Calculated properties

At the GGA-PBE level, Nb5VN3 [Cm] (+0.75% (001) biaxial strain) shows a mean atomic volume of 13 Å³/atom. At the r²SCAN level, Te (tellurium) [Pm-3m] (at p = 3 GPa) shows a mean atomic volume of 31 Å³/atom. Experiment gives Te (P3121) at ambient pressure a volume of 34.00 Å³/atom (diffraction). At the GFN1-xTB (tight binding) level, 1T-TiSe2 [P-3m1] (at 3 GPa) (remark: doubtful: it relaxed to a cell whose proportions differ from the given one's by over 8%) shows a mean atomic volume of 19 Å³/atom. When TiSe2 (P-3m1) at ambient pressure is measured, the volume is 21.60 Å³/atom (diffraction). According to PET-OMat-S (machine-learned potential), Hf3PtSi4 [Pm] has a mean atomic volume of 17 Å³/atom. At the PBE+SOC level, CsCl-type cesium fluoride [Pm-3m] shows a mean atomic volume of 25 Å³/atom. Experiment gives CsF (Fm-3m) a volume of 27.11 Å³/atom (diffraction). At the GGA-PBEsol level, WMo2N3 [C2/m] (C2/m order with 33% unlike pairs) shows a mean atomic volume of 10 Å³/atom. At the LDA level, HfTiN2 [P4/mmm] shows a mean atomic volume of 10 Å³/atom. According to PET-OMat-S (machine-learned potential), LiSrP [P-62m] has a mean atomic volume of 23 Å³/atom. According to CHGNet 0.3.0+D3(BJ) (machine-learned potential), Al3NPAs [P3m1] (-0.8% (0001) biaxial strain) (remark: doubtful: it relaxed to a cell whose proportions differ from the given one's by over 8%) has a mean atomic volume of 17 Å³/atom. According to PET-MAD-S 1.6 (machine-learned potential), titanium dioxide-II has a mean atomic volume of 10 Å³/atom. As measured, TiO2 (P42/mnm) has a volume of 10.41 Å³/atom (diffraction). At the GGA-PBEsol level, V6PN2 [P-31m] shows a mean atomic volume of 12 Å³/atom. At the r²SCAN level, Au (gold) shows a mean atomic volume of 18 Å³/atom. When it is measured, the volume is 16.96 Å³/atom (diffraction). According to PET-OMat-S+D3(BJ) (machine-learned potential), Mo2S3Te [P3m1] (+1.5% [0001] uniaxial strain) has a mean atomic volume of 19 Å³/atom. According to PBEsol+U, Mg2SnTiO6 [P4/mmm] (at p = 3 GPa) has a mean atomic volume of 12 Å³/atom. According to GGA-PBEsol, LuSc5Ta2O14 [C2] (+2.4% (001) biaxial strain) has a mean atomic volume of 12 Å³/atom. According to GGA-PBE, SnGe [P6_3/mmc] has a mean atomic volume of 25 Å³/atom.